Computed values

Zn7S4Se3 (R3m), Te_Se (site 1 of 3), 1 of 9 replaced by HSE12s → calculated widest gap near the Fermi level 2.397 eV, calculated gap between filled and empty levels 2.397 eV
ZrS2Br2 (P-1), sheet, 2 layers by rVV10 → cleavage energy 0.3 J/m²
ZrMgSb (I4/mmm) by DFT (r2SCAN) → density of states within about 0.2 eV of the Fermi level 0.471 states/eV per atom
Mg5Pt3 (I4/mcm) by r2SCAN+SOC (remark: doubtful: it includes the strain energy of another functional's geometry) → energy of formation -0.7 eV per atom
Al7P3As4 (R3m), neutral Al-on-As antisite (site 2 of 4), 56-atom cell by r2SCAN+rVV10 (remark: doubtful) → net spin moment of the cell 0.222 μB, largest spin moment on one atom 0.038 μB
InNi8Sc3 (R3m), neutral Ni_Sc (next to 12 Ni and 4 Sc), calculated in a cell of 36 atoms by DFT (r2SCAN) (remark: doubtful: the average over energy may be far from the value at the Fermi level itself, and can even change the other way) → density of states within about 0.4 eV of the Fermi level 0.809 states/eV per atom
AlV15 (Pm-3m), neutral v_V (site 3 of 4), calculated in a cell of 32 atoms by DFT (LDA) → density of states within about 0.4 eV of the Fermi level 1.412 states/eV per atom
RbMnVBr6 (P312), neutral H interstitial, 27-atom cell by DFT (r2SCAN) (remark: doubtful: the cells may be in different spin or electronic states, so their differences needn't come from the stated change) → density of states within about 0.4 eV of the Fermi level 0.200 states/eV per atom
WPtSrO6 (P312), (11-20)-oriented surface, slab thickness = 10.5 Å by hybrid DFT (HSE06) (remark: doubtful: a missing or small moment may come from starting with too little spin, or none) → calculated band gap 1.7 eV
KHO (P2_1/c), (010)-oriented surface, slab thickness = 7.9 Å by GW (G₀W₀@r2SCAN) (remark: doubtful) → calculated band gap 5.8 eV
La4CuZn (P4/mmm), (110) surface, 10.5 Å film by DFT (PBEsol) → surface energy 0.9 J/m²
LaAuGe, (11-20) film, about 9 Å thick (on the ordered crystal's own axes), with Cu for the outermost Au by hybrid DFT (HSE06) → calculated band gap 0.0 eV
MoW3S7Se (Pm), neutral W_S (site 5 of 7), 24-atom supercell, referenced to the pure elements by DFT (PBEsol) (remark: doubtful: it includes the strain energy of another functional's geometry) → defect formation energy 6.7 eV
Pd3Ca2 (Cmce), (110)-oriented surface, slab thickness = 4.7 Å by MS-PBEl (remark: doubtful: it includes the strain energy of another functional's geometry) → surface energy 1.1 J/m²
SrMg4Y3 (P4/mmm), Ag substituting for Mg, 1 in 16 by DFT (PBEsol) → substitution energy -0.3 eV
rutile VO2 by MACE-MPA-0 (machine-learned potential) → volume 10 Å³ per atom [observed: volume = 9.77 Å³/atom (diffraction)]
Hg4CdSSe4 (I-4m2), (100)-oriented surface, slab thickness = 4.3 Å by HISS → electron affinity 3.9 eV
Cu2NiMo (P4mm), (110)-oriented surface, slab thickness = 5.5 Å by hybrid DFT (HSE06) → calculated band gap 0.0 eV
Zn3HgSTe3 (Amm2), neutral Zn_Hg, 32-atom supercell, referenced to the pure elements by DFT (PBEsol) → defect formation energy -0.7 eV
Ca7Sr (Fm-3m), Zr_Sr, 1 of 4 replaced by DFT (PBEsol) → substitution energy 1.7 eV
RhIr9Nb2 (P4/mmm), neutral V_Ir (site 4 of 4), 48-atom supercell, referenced to the pure elements by MACE-MPA-0 (machine-learned potential) → defect formation energy 2.3 eV
Pd9Cr2Sb (P4/mmm) by DFT (r2SCAN) → density of states within about 0.4 eV of the Fermi level 0.916 states/eV per atom, spin polarisation near the Fermi level 43.08 %, largest spin moment on one atom 3.461 μB
ZnCu2Br4 (I-42m), (101)-oriented surface, slab thickness = 5.0 Å by DFT (PBEsol) → surface energy 0.1 J/m²
Zr2PtNi2 (P4/mbm) by MACE-MPA-0 (machine-learned potential) (remark: without LO-TO splitting) → top optical phonon 248 cm⁻¹
ZnTi (P4/mmm), Mn_Ti, 1 of 16 replaced by PET-OMat-S (machine-learned potential) → substitution energy 0.5 eV
Ni3PtCr (C2/m), (100)-oriented surface, slab thickness = 6.3 Å by r2SCAN+rVV10 (remark: doubtful) → density of states within about 0.2 eV of the Fermi level 1.325 states/eV per atom
SnInSe3, 2D slab by hybrid DFT (HSE06) → ionization potential 6.2 eV
MgSc2Hf (P4/mmm) by DFT (PBEsol) → volume 23 Å³ per atom
AgCNTe (Pnnm) by DFT (PBEsol) → energy of formation 0.4 eV per atom
ScSb3Se4Te2 (P1), neutral V_Sb (site 3 of 3), 30-atom supercell, referenced to the pure elements by SevenNet-0+D3(BJ) (machine-learned potential) → defect formation energy 1.1 eV
YLa4Se5 (I4/mmm), (110)-oriented surface, slab thickness = 11.9 Å by vdW-DF2 → calculated band gap 0.0 eV
KAt (Fm-3m), (001) surface, 14.4 Å film by DFT (r2SCAN) → surface energy 0.1 J/m²